First-principles data

According to DFT-PBEsol, cubic BaSnO3 (space group Pm-3m) (+2% biaxial strain in the (111) plane) has a volume of 14 Å³/atom. Experimentally, unstrained BaSnO3 (Pm-3m) has a volume of 13.87 Å³/atom (diffraction).
According to DFT-PBE, hexagonal WSi₂ (space group P6₄22, No. 181) (remark: without LO-TO splitting) has a highest zone-center phonon frequency of 410 cm-1. Experimentally, WSi2 (I4/mmm) has a highest zone-centre phonon of 450 cm⁻¹ (film, Raman scattering).